First-principles data

| Compound | Space group | Case | experimental value | Theory | Result |
|---|---|---|---|---|---|
| Hg8SeTe7 | Pmm2, No. 25 | - | - | r²SCAN | a-axis length 4.623 Å; lattice parameter b 9.253 Å; unit cell dimension c 13.02 Å; ρ 7.681 g/cm^3; ⟨d_NN⟩ 2.807 Å |
| Sn2BiSbSe5 | Cmc21, No. 36 | - | - | r²SCAN | a-axis length 4.112 Å; lattice parameter b 18.07 Å; unit cell dimension c 14.74 Å; ρ 5.839 g/cm^3; ⟨d_NN⟩ 2.800 Å |
| La6UO12 | R-3, No. 148 | ε_biax = +1.5% in the (0001) plane | unstrained La6UO12 (R-3): a = 10.468, c = 9.982 Å (diffraction) | r²SCAN | a-axis length 10.63 Å; unit cell dimension c 9.880 Å; ρ 6.504 g/cm^3; ⟨d_NN⟩ 2.279 Å; minimum distance from La to its nearest neighbors 2.381 Å; longest La–neighbour distance in the first coordination sphere 2.847 Å |
| FeNiTe | P-3m1, No. 164 | - | - | rev-vdW-DF2 | a-axis length 4.001 Å; unit cell dimension c 7.610 Å; ρ 7.621 g/cm^3; ⟨d_NN⟩ 2.476 Å |
| Pd2Cu2Sn | C2/m, No. 12 | - | - | r²SCAN | a-axis length 8.175 Å; lattice parameter b 4.029 Å; unit cell dimension c 5.829 Å; ρ 10.29 g/cm^3; ⟨d_NN⟩ 2.617 Å; ∠(a, c) of the conventional cell 129.6 degrees |
| Zr2WRu3Si3 | Amm2 | +1.5% biaxial strain in the (001) plane | - | r²SCAN | a-axis length 3.789 Å; lattice parameter b 11.14 Å; unit cell dimension c 6.578 Å; ρ 9.016 g/cm^3; ⟨d_NN⟩ 2.531 Å; minimum distance from Si to its nearest neighbors 2.421 Å |
| Mg2SiTe4 | I-42m, No. 121 | - | - | HSE06 | a-axis length 6.623 Å; unit cell dimension c 11.04 Å; ρ 4.026 g/cm^3; ⟨d_NN⟩ 2.595 Å |
| La2Mn2CGe2 | C2/m | - | - | GGA-PBEsol | a-axis length 11.10 Å; lattice parameter b 4.076 Å; unit cell dimension c 7.233 Å; ρ 7.177 g/cm^3; ⟨d_NN⟩ 2.220 Å; ∠(a, c) of the conventional cell 129.6 degrees |
| MgGa | C2/m, No. 12 | - | - | r²SCAN | a-axis length 10.42 Å; lattice parameter b 3.157 Å; unit cell dimension c 4.823 Å; ρ 4.132 g/cm^3; ⟨d_NN⟩ 2.845 Å; ∠(a, c) of the conventional cell 107.7 degrees |
| MnFeNi6 | P4/mmm, No. 123 | - | - | GGA-PBEsol | a-axis length 3.496 Å; unit cell dimension c 14.03 Å; ρ 8.965 g/cm^3; ⟨d_NN⟩ 2.461 Å; minimum distance from Ni to its nearest neighbors 2.449 Å; longest Ni–neighbour distance in the first coordination sphere 2.503 Å |
| Cs2IrF6 | Fm-3m, No. 225 | ε_biax = +3% in the (111) plane | - | r²SCAN | a-axis length 9.106 Å; ρ 5.044 g/cm^3; ⟨d_NN⟩ 2.230 Å; minimum distance from Cs to its nearest neighbors 3.175 Å; longest Cs–neighbour distance in the first coordination sphere 3.295 Å; ε_⊥ (normal to the (111) plane) -2.952 % |
| POCl3 | Pmn21 | at 4.5 GPa | - | HSE06+D3 | a-axis length 8.861 Å; lattice parameter b 5.548 Å; unit cell dimension c 4.403 Å; ρ 2.352 g/cm^3; ⟨d_NN⟩ 1.757 Å; minimum distance from P to its nearest neighbors 1.451 Å |